DFT results

orthorhombic MoV [Cmmm, #65] | r²SCAN | electron-phonon resistivity at 300 K 8.0 uOhm cm
orthorhombic HfN4Ti2W [Pmm2, #25] | SevenNet-0 (machine-learned potential) (remark: without LO-TO splitting) | highest Γ-point phonon frequency 644 1/cm
ZrVI6 [P-31m], at 2 GPa | mBEEF (remark: not the ground state) | magnetic moment 0.38 μB per atom
TaCr2N [Cmmm] | PBEsol | frequency of the lowest Γ-point optical mode (negative values denote imaginary frequencies) 152.4 1/cm
orthorhombic Al2As3Ga [C2221, #20] | PBEsol+D3(BJ) | reciprocal of the direction-averaged inverse hole effective mass 0.197 m₀
rhombohedral Cr2Mo6Ti3Zr [R3m, #160] | BEEF-vdW | density of states within about 0.4 eV of the Fermi energy 0.749 states/eV per atom
trigonal Al2C2Ca [P-3m1, #164] | TASK | reciprocal of the direction-averaged inverse hole effective mass 0.478 m₀
orthorhombic AlAs2Ga2N [Imm2, #44] | r²SCAN | frequency of the lowest Γ-point optical mode (negative values denote imaginary frequencies) 73.39 1/cm
YAl2GaN4 [Pmm2] | PET-OMAD-S (machine-learned potential) | compression modulus 164 GPa
monoclinic As2Ga2InSb [Cm, #8] | MACE-MPA-0 (machine-learned potential) | G_VRH 22.74 GPa | Young's modulus (Voigt–Reuss–Hill average) 58.93 GPa | Poisson's ratio νH in the Hill approximation 0.296 | theoretical Vickers hardness (Hv, empirical model) 3.434 GPa | longitudinal wave velocity of the polycrystalline aggregate 3.876 km/s | transverse wave speed cT in a polycrystalline solid 2.088 km/s
tetragonal AgLa3N3 [P4/mmm, #123] | HSE06 | theoretical band gap Eg 0.00 eV
HfCd [P4/nmm] | r²SCAN (remark: doubtful) | ⟨vF⟩ 5.009 10⁵ m/s
tetragonal silver bromide [P42/mnm, #136] | BLYP (remark: without LO-TO splitting) | highest Γ-point phonon frequency 126 1/cm [measured: AgBr (Fm-3m): highest zone-centre phonon 79 cm⁻¹ (290 K, far-infrared reflection)]
ZrAuCuIn [F-43m] | rev-vdW-DF2 | density of states within about 0.2 eV of the Fermi energy 0.366 states/eV per atom | ⟨vF⟩ 6.389 10⁵ m/s
trigonal AlPSi [P3m1, #156], -1.5% equibiaxial strain in (0001) | r²SCAN | frequency of the lowest Γ-point optical mode (negative values denote imaginary frequencies) 99.06 1/cm | lattice thermal conductivity at room temperature, averaged over x, y and z 94.39 W/(m K) | phonon thermal conductivity perpendicular to the c-axis at room temperature 97.94 W/(m K) | c-axis lattice thermal conductivity at room temperature 87.30 W/(m K) | isotopically pure lattice thermal conductivity κ_pure at room temperature, averaged over x, y and z 95.76 W/(m K)
antiperovskite tetracobalt nitride, uniaxial strain ∥ [111]: +1% | PBEsol | magnetic moment 1.24 μB per atom
Pt5S3Se5Te2 [P3m1] | optB86b-vdW | atomic volume 20.9 A^3/atom
cubic strontium chloride | LDA (remark: doubtful: it includes the strain energy of another functional's geometry) | E_f -2.73 eV per atom [measured: formation enthalpy -829 kJ/mol (298 K)]
hexagonal BK3O3 [P63/m, #176] | PBEsol | compression modulus 20 GPa
hexagonal HfNSnZr [P-6m2, #187] | MACE-MPA-0 (machine-learned potential) | E_f -1.10 eV per atom
tetragonal CuIrW2 [I4/mmm, #139] | PBEsol+DMFT | highest long-lived on-site d-electron moment in the paramagnetic (PM) phase 0.009 Bohr magnetons | largest instantaneous d-shell magnetic moment 0.487 Bohr magnetons | mass enhancement m*/m 1.003
rhombohedral Al3As2In2Sb3 [R3m, #160], -4.5% (0001) biaxial strain, out-of-plane dimension fixed | HSE06 (remark: without LO-TO splitting) | highest Γ-point phonon frequency 396 1/cm
rhombohedral Al4InP5 [R3m, #160], +0.5% equibiaxial strain in (0001) | r²SCAN (remark: without LO-TO splitting) | highest Γ-point phonon frequency 475 1/cm
rhombohedral C4NbTi3 [R-3m, #166] | SevenNet-0 (machine-learned potential) (remark: without LO-TO splitting) | highest Γ-point phonon frequency 676 1/cm
tetragonal lanthanum niobate, +1.6% (001) biaxial strain, out-of-plane dimension fixed | HSE06 | theoretical band gap Eg 5.85 eV [measured: LaNbO4 (C2/c): optical gap 4.35 eV (from a fit that allows for excitons, at an unstated temperature, by diffuse reflectance, on a powder)]
tetragonal Cu2O2Sr [I41/amd, #141], uniaxial strain ∥ [001]: -1% | r2SCAN+D4 | frequency of the lowest Γ-point optical mode (negative values denote imaginary frequencies) 55.88 1/cm | average high-frequency dielectric constant 5.600 | static refractive index n(0) averaged over directions 2.366 | refractive index difference ne − no -0.060
monoclinic Ba3Ca2S6Sn [C2, #5] | PBEsol | atomic volume 27.5 A^3/atom
rhombohedral Li2NiO2 [R-3m, #166] | r²SCAN | atomic volume 10.3 A^3/atom [measured: Li2NiO2 (Immm): volume 9.39 Å³/atom (diffraction)]
rhombohedral AsCa2PS6 [R3, #146], -0.5% equibiaxial strain in (0001) | HSE06+D3 | εzz (z normal to the (0001) plane) 0.234 %
VFe2Si [Fm-3m], at 7.5 GPa | r2SCAN+SOC | magnetic moment 0.22 μB per atom
orthorhombic CoInMoRh5 [Pmmm, #47] | PBEsol | E_f -0.18 eV per atom
rhombohedral strontium stannate [R-3c, #167] | HSE06 | E_f -2.31 eV per atom